DFT results

orthorhombic rubidium tin trichloride [Amm2], (010) surface, 15.2 Å slab; PBEsol+D3 (remark: doubtful: the cells may differ in a second way, such as a distortion that only some of them made, so their differences needn't come from the stated change); electron affinity: 3.1 eV
monoclinic calcium hexafluorotitanate [C2/m], (100) surface, 8.2 Å slab; optB88-vdW; electron affinity: 4.9 eV
trigonal Ga$_2$Al$_2$NP$_3$ [P3m1], (11$\bar{2}$0) surface, 5.5 Å slab; DFT (PBEsol); electron affinity: 4.3 eV
ZrSe2 [P-6m2], sheet, 1 layer; rev-vdW-DF2; electron affinity: 5.7 eV [measured: ZrSe2 (P-3m1): electron affinity = 5.02 eV ((001) face, photoemission threshold minus known band gap)]
monoclinic KSnFI$_2$ [P2$_1$/m], freestanding sheet, 1-layer; rVV10; electron affinity: 3.0 eV
hexagonal Ca$_2$AgAuAs$_2$ [P$\bar{6}$m2], (11$\bar{2}$0) surface, 4.4 Å slab; r²SCAN+SOC; electron affinity: 3.4 eV
GaTaOCl4, two-dimensional (2D) nanosheet; DFT (r2SCAN); electron affinity: 5.0 eV
orthorhombic cesium selenide [Fdd2], (010) surface, 4.8 Å slab; PBEsol+D3(BJ); electron affinity: 1.2 eV
lapieite (CuNiSbS$_3$), (010) surface, 11.1 Å slab; hybrid DFT (HSE06); electron affinity: 4.5 eV
hexagonal LaH$_3$O$_3$, (0001) surface, 7.6 Å slab; hybrid DFT (HSE06); electron affinity: 1.0 eV
orthorhombic HfSn$_2$GeO$_8$ [Cmmm], (100) surface, 9.9 Å slab; HISS+SOC; electron affinity: 5.0 eV
monoclinic Ba$_3$Sc$_2$Bi$_4$ [C2/m], (010) surface, 4.9 Å slab; HISS; electron affinity: 2.6 eV